First-principles data

trigonal Ga3InTeSe3 (space group P3m1, No. 156) was studied in PET-OMat-S+D3(BJ) (machine-learned potential), where its volume equals 27.0 Å³ per atom.
Within DFT (PBEsol), trigonal Cr3O (space group P-31c, No. 163) is found to have a lattice constant a of 4.541 Å, a lattice constant c of 8.904 Å, a density of 7.184 g/cm³, a mean distance to the nearest neighbour of 1.981 Å, a shortest distance from O to its first shell of neighbours of 1.978 Å and a longest distance from O to its first shell of neighbours of 2.001 Å.
Within DFT-LDA, BiCuSeO (space group P4/nmm) (at 10 GPa) is found to have a lowest optical phonon at the zone centre (negative if imaginary) of 69.07 cm⁻¹.
Within HSE06@PBE, zinc-blende ZnO (ε_[111] = +1.5%, uniaxial) is found to have a theoretical band gap of 2.41 eV. In the lab, unstrained ZnO (zinc blende, F-43m) shows a band gap of 3.27 eV.
orthorhombic TiZrPb2O6 (space group Pmm2, No. 25) was studied in WC (remark: doubtful), where its mean electron mass equals 1.01 electron masses.
Within r2SCAN meta-GGA, TiMo (space group R-3m) is found to have a density of 7.376 g/cm³, a mean distance to the nearest neighbour of 2.683 Å, a lattice constant a of 3.033 Å, a lattice constant c of 12.20 Å and a shortest distance from Mo to another atom of 2.683 Å.
trigonal Cr2Ti4CN (space group P-3m1, No. 164) was studied in optB88-vdW, where its net moment equals 0.52 μB per atom.
Within LDA+SOC, orthorhombic TaTiGeSi3 (space group C222, No. 21) is found to have a theoretical band gap of 0.00 eV.
Within DFT-LDA, trigonal SnVS4 (space group P-3m1, No. 164) (remark: doubtful) is found to have a density of states within about 0.2 eV of the Fermi level of 0.338 states/eV per atom and a spin polarisation near the Fermi level of 69.28 %.
tetragonal SnPbRb2I6 (space group P4/mmm, No. 123) was studied in DFT (PBE), where its theoretical smallest direct gap equals 0.836 eV.
baddeleyite-type TaNO (ε_[100] = +2%, uniaxial) was studied in DFT (PBE), where its volume equals 11.0 Å³ per atom. Experiment gives unstrained TaNO (P21/c) a volume of 10.66 Å³/atom (diffraction).
Within r2SCAN meta-GGA, orthorhombic V6Sr2BaO18 (space group C222, No. 21) is found to have a largest spin moment on one atom of 0.000 μB.
rhombohedral Ni2BaAs2O8 (space group R-3, No. 148) (keeping the BaNi2P2O8 lattice) was studied in TPSS (remark: doubtful), where its mean electron mass equals 4.42 electron masses.
Within DFT (PBE), trigonal ZnMgO2 (space group P3m1, No. 156) (ε_[11-20] = -1.6%, uniaxial) is found to have an energy relative to the unstrained cell of 1.284 meV/atom and a uniaxial stress, positive in tension of -2.003 GPa.
A 2D form of PtSe2 (keeping the HfSe2 lattice) was studied in HSE06@PBE, where its theoretical smallest direct gap equals 1.940 eV.
Within r2SCAN meta-GGA, Y2Sc2AlInAs6 (space group P2/m) is found to have an energy of formation of -1.09 eV per atom.
orthorhombic ZrGeO4 (space group Pmma, No. 51) was studied in SevenNet-0 (machine-learned potential) (remark: without LO-TO splitting), where its top optical phonon equals 688 cm⁻¹. Measurements on ZrGeO4 (I41/a) find a highest zone-centre phonon of 802 cm⁻¹ (powder, Raman spectroscopy).
tetragonal SnCd4S3Te2 (space group I4mm, No. 107) was studied in r2SCAN meta-GGA, where its energy of formation equals -0.50 eV per atom.
monoclinic MnLiOF3 (space group P21, No. 4) was studied in PBE+U, where its largest spin moment on one atom equals 3.130 μB.
rhombohedral Zn3Cd5SSe7 (space group R3m, No. 160) was studied in vdW-DF-cx, where its hole mass (harmonic mean over directions) equals 0.275 m_e.
rock-salt ScN (space group Fm-3m, No. 225) was studied in MACE-MPA-0 (machine-learned potential), where its volume equals 11.5 Å³ per atom. In experiments on it, the volume is 10.94 Å³/atom (diffraction).
tetragonal CoFeLi2P2 (space group P-4m2, No. 115) (-1% equibiaxial strain in (001)) was studied in DFT (PBE), where its volume equals 12.9 Å³ per atom.
Within rigid-ion Morse (force field), rhombohedral ZrMnO3 (space group R-3, No. 148) is found to have a volume of 12.7 Å³ per atom.
Within PET-OMAD-S (machine-learned potential), CsTlCl3 (space group Fm-3m) (+2% uniaxial strain along [110]) is found to have a volume of 33.7 Å³ per atom.